* trigonal W<sub>2</sub>MoSiC<sub>4</sub> (space group P3m1), ordering with P3m1 symmetry, 20% of pairs unlike: r2SCAN meta-GGA a 3.128 angstrom, length of lattice vector c 11.44 angstrom, theoretical density 9.244 g cm⁻³, average nearest-neighbour interatomic distance 1.962 angstrom
* monoclinic ScICl (space group C2/m): rev-vdW-DF2 a 14.12 angstrom, b lattice parameter 3.805 angstrom, length of lattice vector c 6.394 angstrom, theoretical density 4.209 g cm⁻³, average nearest-neighbour interatomic distance 2.699 angstrom
* monoclinic Mg<sub>2</sub>Cr<sub>2</sub>O<sub>7</sub> (space group C2/m), moments aligned in the same direction: DFT (PBEsol) a 6.091 angstrom, b lattice parameter 8.742 angstrom, length of lattice vector c 4.918 angstrom, theoretical density 3.414 g cm⁻³, average nearest-neighbour interatomic distance 1.769 angstrom
* Zr4Pt4SnGeSi2 (space group Pm), -1.2% uniaxial strain along [001]: HSE06 hybrid DFT a 7.566 angstrom, b lattice parameter 4.381 angstrom, length of lattice vector c 7.475 angstrom, theoretical density 9.874 g cm⁻³, average nearest-neighbour interatomic distance 2.617 angstrom, minimum distance from Ge to its nearest neighbors 2.663 angstrom
* orthorhombic gallium tantalate (space group Cmmm): HSE06 hybrid DFT a 6.464 angstrom, b lattice parameter 6.685 angstrom, length of lattice vector c 3.023 angstrom, theoretical density 8.000 g cm⁻³, average nearest-neighbour interatomic distance 1.974 angstrom
* C12H12S4 (space group C2/m), at 4.5 GPa: HSE06+D3 a 12.48 angstrom, b lattice parameter 6.304 angstrom, length of lattice vector c 6.617 angstrom, theoretical density 1.818 g cm⁻³, average nearest-neighbour interatomic distance 1.219 angstrom, average S-site bond length (first coordination sphere) 1.694 angstrom
* InNbO4 (space group P2/c), +0.5% uniaxial strain along [010]: r2SCAN meta-GGA a 4.851 angstrom, b lattice parameter 5.833 angstrom, length of lattice vector c 5.154 angstrom, theoretical density 6.190 g cm⁻³, average nearest-neighbour interatomic distance 1.956 angstrom, minimum distance from Nb to its nearest neighbors 1.885 angstrom [experiment: InNbO4 (P2/c): a = 4.836, b = 5.771, c = 5.144 Å (powder X-ray diffraction, on the paper's own axes)]
* monoclinic MnFe<sub>6</sub> (space group C2/m), ε_[010] = +1%, uniaxial: DFT (PBEsol) (remark: not the ground state; doubtful) a 10.50 angstrom, b lattice parameter 2.436 angstrom, length of lattice vector c 5.920 angstrom, theoretical density 9.214 g cm⁻³, average nearest-neighbour interatomic distance 2.410 angstrom, minimum distance from Fe to its nearest neighbors 2.404 angstrom
* orthorhombic TlInCdGeSe<sub>4</sub> (space group I222): r2SCAN meta-GGA a 6.745 angstrom, b lattice parameter 8.044 angstrom, length of lattice vector c 8.132 angstrom, theoretical density 6.173 g cm⁻³, average nearest-neighbour interatomic distance 2.664 angstrom
* monoclinic ZrSn<sub>3</sub>SSe<sub>7</sub> (space group Cm): r²SCAN+rVV10 a 25.62 angstrom, b lattice parameter 3.801 angstrom, length of lattice vector c 6.616 angstrom, theoretical density 5.493 g cm⁻³, average nearest-neighbour interatomic distance 2.668 angstrom, cell angle beta (conventional cell) 104.5 degrees
* monoclinic AlNi<sub>2</sub>Cu<sub>5</sub> (space group C2/m), under an applied pressure of 15 GPa: r2SCAN meta-GGA a 7.912 angstrom, b lattice parameter 3.455 angstrom, length of lattice vector c 6.903 angstrom, theoretical density 9.041 g cm⁻³, average nearest-neighbour interatomic distance 2.431 angstrom, minimum distance from Al to its nearest neighbors 2.426 angstrom
* C4H10Br2CuN10 (space group P-1), at 2 GPa: r²SCAN+D3(BJ) a 4.986 angstrom, b lattice parameter 6.206 angstrom, length of lattice vector c 8.877 angstrom, theoretical density 2.659 g cm⁻³, average nearest-neighbour interatomic distance 1.287 angstrom, minimum distance from H to its nearest neighbors 1.018 angstrom [experiment: C4H10Br2CuN10 (P-1): a = 5.222, b = 6.508, c = 9.117 Å (295 K, X-ray powder diffraction, on the paper's own axes)]
* rhombohedral phosphorus (space group R-3m): HSE06+D3 a 8.411 angstrom, length of lattice vector c 11.17 angstrom, theoretical density 1.803 g cm⁻³, average nearest-neighbour interatomic distance 2.177 angstrom, minimum distance from P to its nearest neighbors 2.177 angstrom, longest P–X distance (X = first-shell neighbor) 2.178 angstrom [experiment: P (phase not stated): density 1.82 g/cm³ (300 K)]
* cubic KBaHgSb (space group P-43m): r2SCAN meta-GGA a 8.358 angstrom, theoretical density 5.675 g cm⁻³, average nearest-neighbour interatomic distance 3.569 angstrom
* monoclinic SrTi<sub>3</sub>O<sub>7</sub> (space group P2<sub>1</sub>/m): r2SCAN meta-GGA a 6.644 angstrom, b lattice parameter 3.811 angstrom, length of lattice vector c 10.73 angstrom, theoretical density 4.234 g cm⁻³, average nearest-neighbour interatomic distance 1.904 angstrom, cell angle beta (conventional cell) 97.75 degrees
* cubic Y<sub>2</sub>V<sub>2</sub>O<sub>7</sub> (space group Fd-3m), under an applied pressure of 3 GPa: r2SCAN meta-GGA a 9.958 angstrom, theoretical density 5.270 g cm⁻³, average nearest-neighbour interatomic distance 1.993 angstrom, minimum distance from Y to its nearest neighbors 2.156 angstrom, longest Y–X distance (X = first-shell neighbor) 2.156 angstrom, volumetric strain -1.298 % [experiment: Y2V2O7 (Fd-3m) at ambient pressure: a = 10.014 Å (X-ray diffraction)]
* Hf3TiSe8 (space group R-3m), at 4.5 GPa: r²SCAN+D3(BJ) a 7.254 angstrom, length of lattice vector c 17.84 angstrom, theoretical density 7.449 g cm⁻³, average nearest-neighbour interatomic distance 2.584 angstrom, minimum distance from Hf to its nearest neighbors 2.623 angstrom, longest Hf–X distance (X = first-shell neighbor) 2.625 angstrom
* CuN3 (space group I41/amd): r²SCAN+rVV10 a 7.819 angstrom, length of lattice vector c 5.845 angstrom, theoretical density 3.924 g cm⁻³, average nearest-neighbour interatomic distance 1.372 angstrom, minimum distance from Cu to its nearest neighbors 1.931 angstrom, longest Cu–X distance (X = first-shell neighbor) 1.931 angstrom [experiment: CuN3 (I41/a): density 3.26 g/cm³]
* tetragonal zirconium silicate (space group I4<sub>1</sub>/amd), (110)-plane biaxial strain: -1%: HSE06 hybrid DFT a 6.623 angstrom, length of lattice vector c 5.913 angstrom, theoretical density 4.696 g cm⁻³, average nearest-neighbour interatomic distance 1.704 angstrom, minimum distance from O to its nearest neighbors 1.618 angstrom, longest O–X distance (X = first-shell neighbor) 1.618 angstrom [experiment: unstrained ZrSiO4 (I41/amd): a = 6.617, c = 5.989 Å (diffraction); unstrained ZrSiO4 (zircon, I41/amd): density 4.6 g/cm³ (pycnometry)]
* TeF6 (space group Im-3m), at 6 GPa: HSE06+D3 a 5.876 angstrom, theoretical density 3.954 g cm⁻³, average nearest-neighbour interatomic distance 1.811 angstrom, avg. NN distance at the Te site (6 neighbors) 1.811 angstrom [experiment: TeF6 (phase not stated) at ambient pressure: density 4.006 g/cm³ (82 K)]
* monoclinic W<sub>2</sub>SeTe<sub>3</sub> (space group Pm), (001)-plane biaxial strain: +1.5%: r²SCAN+D3(BJ) a 6.351 angstrom, b lattice parameter 3.482 angstrom, length of lattice vector c 6.942 angstrom, theoretical density 8.974 g cm⁻³, average nearest-neighbour interatomic distance 2.658 angstrom, minimum distance from W to its nearest neighbors 2.520 angstrom
* monoclinic bismuth telluride (space group C2): HSE06+D3 a 4.377 angstrom, b lattice parameter 21.67 angstrom, length of lattice vector c 7.517 angstrom, theoretical density 7.459 g cm⁻³, average nearest-neighbour interatomic distance 3.081 angstrom, minimum distance from Te to its nearest neighbors 3.038 angstrom [experiment: Bi2Te3 (R-3m): density 7.809 g/cm³ (X-ray density, powder XRD)]
* C26H10N4 (space group P-1), at 8 GPa: r²SCAN+D3(BJ) a 3.365 angstrom, b lattice parameter 8.660 angstrom, length of lattice vector c 11.30 angstrom, theoretical density 1.912 g cm⁻³, average nearest-neighbour interatomic distance 1.185 angstrom, minimum distance from C to its nearest neighbors 1.075 angstrom
* orthorhombic Eu<sub>2</sub>BiSb<sub>2</sub> (space group Immm), under an applied pressure of 0.5 GPa: DFT (PBEsol) a 4.394 angstrom, b lattice parameter 7.652 angstrom, length of lattice vector c 8.742 angstrom, theoretical density 8.547 g cm⁻³, average nearest-neighbour interatomic distance 3.173 angstrom, minimum distance from Eu to its nearest neighbors 3.282 angstrom